KSrP [P4/nmm] was studied in AM05, where its atomic volume equals 35.2 Å³/atom.
Within PBEsol, Na3BiAs6Se12 [P-3] is found to have an atomic volume of 25.7 Å³/atom.
Ti2Ta2Nb2C3 [C2/m] was studied in PBEsol, where its atomic volume equals 13.4 Å³/atom.
Si2H6Cl5SeTa [Cmc21] was studied in r2SCAN+D3(BJ), where its atomic volume equals 19.8 Å³/atom.
Within HSE06+D3(BJ), C10H4F3NO2S [P21/c] is found to have an atomic volume of 11.4 Å³/atom. In experiments on it, the volume is 11.35 Å³/atom (120 K, diffraction).
Fe3Al2Si [P-3m1] was studied in PBEsol, where its atomic volume equals 11.0 Å³/atom.
Within WC, Ba3CdO4 [Amm2] is found to have an atomic volume of 19.9 Å³/atom.
MnCoCd2 [P4/mmm] was studied in PET-OMat-S (machine-learned potential), where its atomic volume equals 16.5 Å³/atom.